Computed values

monoclinic Mg2Ti(CN2)N2 (space group Pm)
functional: r²SCAN+rVV10
volume: 10.1 Å³ per atom

monoclinic BiInTe (space group P21/m), no spin
functional: r²SCAN+rVV10
volume: 38.8 Å³ per atom

indium phosphide
functional: r²SCAN+rVV10
volume: 25.5 Å³ per atom
experiment: volume 25.41 Å³/atom (diffraction)

HgBeO2 (space group P21)
functional: r²SCAN+rVV10
volume: 12.2 Å³ per atom

monoclinic PdZrO3 (space group P21)
functional: r²SCAN
volume: 11.8 Å³ per atom

monoclinic SrRu2S5 (space group P21)
functional: r²SCAN
volume: 19.4 Å³ per atom

AgInO(AsO4) (space group P-1)
functional: HSE06+D3
volume: 12.8 Å³ per atom

tetragonal Nb4BeSi (space group P4/mcc)
functional: r²SCAN
volume: 15.6 Å³ per atom

tetragonal YAuF6 (space group P42/m)
functional: r²SCAN
volume: 20.5 Å³ per atom

monoclinic Ni3IrO5 (space group P21/c)
functional: r²SCAN+U
volume: 9.6 Å³ per atom

orthorhombic CuSi3 (space group Cmcm)
functional: r²SCAN
volume: 16.6 Å³ per atom

tetragonal BaCdPF (space group P4/nmm)
functional: r²SCAN
volume: 22.5 Å³ per atom